Simulation summary

LiZnPO4 (Cc) by HSE06+D3 -> high-frequency relative permittivity 2.51
CaAlSiN₃ (CASN) (Cc) by rVV10 -> V/N 12 Å³ per atom
cubic BaSnO3 (Pm-3m), on the r2SCAN structure by G₀W₀@r2SCAN, plus r2SCAN's shift by spin-orbit coupling -> calculated min. direct gap 3.38 eV [experiment: smallest direct gap = 3.1 eV (cubic perovskite, single crystal, optical transmission)]
terbium iron garnet (Tb₃Fe₅O₁₂) by revTPSS (remark: 4f levels left out) -> calculated E_g 0.8 eV
perovskite rubidium manganese fluoride by PBE+U -> V/N 16 Å³ per atom
Ba₆BiB₃S₁₂ (P2₁/c) by rVV10 -> formation energy from the elements -1.5 eV/atom
RbTi₂(PO₄)₃ (R3̄c) by r2SCANh -> isotropic shear modulus 64.5 GPa, polycrystalline elastic modulus E 166 GPa, Poisson's ratio of a randomly oriented polycrystal 0.291, elastic modulus C11 185 GPa, elastic modulus C12 76.2 GPa, elastic modulus C13 114 GPa
monoclinic thallium gallium diselenide (C2/c) by OFR2 -> lattice parameter a 10.742 Å, b 10.732 Å, c 15.578 Å, β angle 100.48 degrees [experiment: a = 10.772, b = 10.771, c = 15.636 Å (monoclinic layered, literature crystal structure, on the paper's own axes)]
alpha-CdSO4 (Pmn21) by revTPSS -> lattice parameter a 6.591 Å, b 4.760 Å, c 4.787 Å [experiment: a = 6.558, b = 4.698, c = 4.719 Å (diffraction, on the paper's own axes)]
zircon-type holmium orthovanadate by r2SCAN0 (remark: 4f levels left out) -> calculated min. direct gap 5.68 eV [experiment: band gap = 3.79 eV (optical absorption)]
inverse spinel ferroferric oxide by B3LYP -> local spin moment on Fe 3.92 μB [experiment: ordered moment = 4 μB (powder, for Fe, 298 K, A (tetrahedral) site, room temperature uncertain)]
HgCdSBr (Cmmm) by r2SCAN+D3 -> V/N 27 Å³ per atom
L12 Mn₃Ir by PBE+D3 -> net magnetic moment μ 0.3 μB/atom
CuAu-type NbIr by B3LYP -> bulk elastic modulus 260 GPa [experiment: bulk modulus = 301 GPa (CuAu type)]
Cs₂W₃O₉(TeO₃) (P6₃) by PBE+D3 -> isotropic shear modulus 28.5 GPa, polycrystalline elastic modulus E 72.4 GPa, Poisson's ratio of a randomly oriented polycrystal 0.272, elastic modulus C11 147 GPa, elastic modulus C12 57.9 GPa, elastic modulus C13 27.8 GPa
CeN (cerium nitride) (Fm3̄m) by OFR2 -> formation energy from the elements -1.7 eV/atom [experiment: formation enthalpy = -331 kJ/mol (298 K)]
antifluorite magnesium plumbide by PET-OMat, Reuss's bound at 300 K, on a structure that the potential relaxed and DFT didn't -> bulk elastic modulus 35 GPa [experiment: bulk modulus = 38.6 GPa (Voigt average from measured stiffnesses)]
orthorhombic BaBr2 (Pnma) by optB86b-vdW -> V/N 33 Å³ per atom [experiment: volume = 33.90 Å³/atom (diffraction)]
orthorhombic Ba2SiO4 (Pnma), on the r2SCAN structure by r2SCANh -> calculated E_g 6.2 eV
CsYZnSe₃ (Cmcm) by revTPSS -> formation energy from the elements -1.5 eV/atom
layered LiVO₂ by rVV10 -> local spin moment on V 1.25 μB
TlCl (thallium(I) chloride) (Pm3̄m) by LAK -> formation energy from the elements -1.4 eV/atom [experiment: formation enthalpy = -204.1 kJ/mol (298 K)]
TmIn₃ (Pm3̄m) by AM05 -> lattice parameter a 4.533 Å [experiment: a = 4.561 Å (diffraction)]
high-temperature germanium disulfide by PBE0 (remark: it relaxed far from the starting structure) -> calculated min. direct gap 4.26 eV